Simulation summary

## GaCdNi4Mn2 (space group R-3m)
vdW-DF-cx results
net magnetization: 1.04 μB/atom

## SnAgNi2 (space group Fm-3m)
r2SCAN meta-GGA results
enthalpy of formation: 0.01 eV per atom

## CrRuCl6, atomically thin sheet
PBE+D2 results
computed bandgap energy: 0.00 eV

## ordered Sn0.75Ge0.25O (space group C2/m), -1.5% [001] uniaxial strain
rev-vdW-DF2 results
remark: doubtful: the gap is so narrow that the bands may be inverted
me*: 0.28 mₑ

## Ge3S2Se (space group P-3m1)
DFT (PBEsol) results
G_VRH: 51.88 GPa
Young's modulus E in the Hill approximation: 124.8 GPa
elastic constant C11: 135.4 GPa
elastic constant C12: 28.41 GPa
elastic constant C13: 46.94 GPa
elastic constant C33: 115.4 GPa

## ZnPdTi2 (space group P4/mmm), -3% (001) biaxial strain, out-of-plane dimension fixed
DFT (PBEsol) results
remark: without LO-TO splitting
highest-frequency Γ mode without LO–TO splitting: 279 cm⁻¹

## wurtzite GaSb
DFT (PBE) results
lattice parameter along the a axis: 4.382 Å
length of lattice vector c: 7.224 Å
crystallographic density Dx: 5.295 g/cm^3
average nearest-neighbor distance ⟨dNN⟩: 2.689 Å
experiment: GaSb (zincblende, F-43m): density = 5610 kg/m³ (298 K)

## ordered RuGe0.5Si0.5 (space group P4/mmm), +2% (110) biaxial strain, out-of-plane dimension fixed
revTPSS results
computed bandgap energy: 0.00 eV
experiment: unstrained RuGe0.5Si0.5 (alloy, P213): band gap = 0.2 eV (electrical transport)

## ZrO2 (space group Fm-3m), in the CeO2 lattice
DFT (PBE) results
average nearest-neighbor distance ⟨dNN⟩: 2.369 Å
average of the 8 shortest interatomic distances from the Zr site: 2.369 Å

## InCuSe2 (space group Pmn2_1), biaxial ε∥ = -1%, (010) plane
DFT (PBE) results
energy relative to the unstrained structure: 1.540 meV per atom
mean in-plane stress σ∥ (positive = tensile): -0.918 GPa

## Nb2TaC3 (space group P2/m)
DFT (PBEsol) results
enthalpy of formation: -0.66 eV per atom

## ScPO4 (space group I-4)
DFT (PBEsol) results
remark: doubtful
hole effective mass (harmonic mean over directions): 2.018 mₑ

## beta-SiC
WC results
remark: doubtful: it includes the strain energy of another functional's geometry
enthalpy of formation: -0.28 eV per atom
experiment: formation enthalpy = -62.7 kJ/mol (3C, 298 K)

## zinc-blende Si0.5Ge0.5 (space group F-43m), biaxial ε∥ = -1.2%, (110) plane
PBE+rVV10L results
atomic volume: 21.6 Å³/atom

## ordered Sn0.25Ge0.75Se (space group Pm)
LDA (VWN) results
hole effective mass (harmonic mean over directions): 0.355 mₑ

## HgCs2Cl4 (space group P2_1), biaxial ε∥ = -1.6%, (010) plane
DFT (PBEsol) results
largest Cs–ligand distance in the first coordination shell: 4.381 Å
strain perpendicular to the (010) plane: 1.389 %

## InB7N8 (space group Imm2)
vdW-DF results
remark: doubtful: it includes the strain energy of another functional's geometry
enthalpy of formation: -0.61 eV per atom

## YInAl2O6 (space group R32), -3% biaxial strain in the (0001) plane
PET-OMAD-S+D3(BJ) (machine-learned potential) results
atomic volume: 9.4 Å³/atom

## GaB3N2As2 (space group Pmm2), at p = 2 GPa
DFT-LDA results
computed minimum direct energy gap: 0.981 eV

## Mn2VNbO6 (space group R3)
MACE-MPA-0 (machine-learned potential) results
remark: not the ground state
atomic volume: 11.8 Å³/atom

## SbO (space group Pm-3m)
PET-OMat-S (machine-learned potential) results
longitudinal sound velocity vl (polycrystalline): 4.817 km/s
polycrystalline shear wave velocity: 2.324 km/s
Debye characteristic temperature from elastic data: 302.8 K

## beta-GaS
GW (G0W0@PBE) results
computed minimum direct energy gap: 2.932 eV
experiment: smallest direct gap = 2.92 eV (modulated reflectance at room temperature)

## Rb2AgSb (space group Cmcm)
DFT (PBEsol) results
largest Ag–ligand distance in the first coordination shell: 2.674 Å

## RbCsClI (space group R3m)
DFT (PBE) results
remark: without LO-TO splitting
highest-frequency Γ mode without LO–TO splitting: 101 cm⁻¹

## ordered GaTe0.5S0.5 (space group Fmmm), at p = 1.5 GPa
r2SCAN meta-GGA results
largest S–ligand distance in the first coordination shell: 2.295 Å
volume strain εV: -4.755 %

## NiCoSi2 (space group P2_1), -2.4% [100] uniaxial strain
PET-OMAD-S (machine-learned potential) results
energy relative to the unstrained structure: 4.848 meV per atom
uniaxial stress (tension positive): -6.195 GPa

## InSc3O6 (space group R3), -1.2% [0001] uniaxial strain
DFT (PBE) results
lattice parameter along the a axis: 5.434 Å
length of lattice vector c: 14.33 Å
crystallographic density Dx: 4.698 g/cm^3
average nearest-neighbor distance ⟨dNN⟩: 2.085 Å
shortest O–neighbor distance in the first coordination shell: 2.076 Å
largest O–ligand distance in the first coordination shell: 2.300 Å

## VTaBe2C2 (space group P-6m2)
DFT (PBEsol) results
crystallographic density Dx: 8.919 g/cm^3
average nearest-neighbor distance ⟨dNN⟩: 1.960 Å
lattice parameter along the a axis: 3.069 Å
length of lattice vector c: 6.253 Å
average of the 3 shortest interatomic distances from the C site: 1.775 Å

## Sn6Cu5Co (space group P-3m1), -2% [1-100] uniaxial strain
DFT (PBE) results
atomic volume: 18.8 Å³/atom

## ReNbS2Se2 (space group R3m)
PBE+D3(BJ) results
atomic volume: 18.6 Å³/atom

## MgSrI4 (space group R-3m)
HSE06@PBE results
computed bandgap energy: 2.62 eV

## Pb2HfGeN4 (space group Cm), +3% uniaxial strain along [100]
MACE-MPA-0 (machine-learned potential) results
energy relative to the unstrained structure: 4.479 meV per atom
uniaxial stress (tension positive): 2.799 GPa